KSrCO3F in P-6m2 | SevenNet-0 (machine-learned potential) | volume per atom: 16.7 Å^3/atom; vs lab value: volume = 16.07 Å³/atom (293 K, diffraction)
ZnCaC2N4 in No. 166, 2 + 2 superlattice | r2SCAN | volume per atom: 12.5 Å^3/atom
Fe2MgO3 in No. 12, at 3 GPa | PBEsol (remark: not the ground state) | volume per atom: 9.3 Å^3/atom
ordered Sn0.5Si0.125Ge0.375 in No. 8 | r2SCAN | volume per atom: 28.3 Å^3/atom
Ga2Al2NAs3 in No. 8 | PBE0 | volume per atom: 19.2 Å^3/atom
B2 RhMn, +2.4% biaxial strain in the (110) plane | r2SCAN | volume per atom: 14.2 Å^3/atom; vs lab value: unstrained RhMn (Pm-3m): volume = 14.10 Å³/atom (diffraction)
CsNaMg2AsP in Imm2 | PBEsol+D3(BJ) | volume per atom: 25.6 Å^3/atom
InAu5F8 in No. 119 | HISS | volume per atom: 15.4 Å^3/atom
RbBaAgVSe4 in I-4 | r2SCAN | volume per atom: 30.1 Å^3/atom
Bi6S2Se2Te5 in No. 12 | rVV10 | volume per atom: 33.2 Å^3/atom
Cu2Pd in No. 12, +1.2% uniaxial strain along [100] | r2SCAN+D3(BJ)-ATM | volume per atom: 12.6 Å^3/atom
NbP2 in No. 71 | vdW-DF | volume per atom: 17.2 Å^3/atom
PbSnSi2 in No. 160 | LDA | volume per atom: 27.7 Å^3/atom
Ti8Fe2ZnCd in I4/mmm, +1.5% uniaxial strain along [001] | r2SCAN | volume per atom: 15.7 Å^3/atom
Ca2Sr3BaS6 in No. 8 | r2SCAN | volume per atom: 26.9 Å^3/atom
ordered Mg0.25Zn0.75O in No. 115 | HSE06 | volume per atom: 11.9 Å^3/atom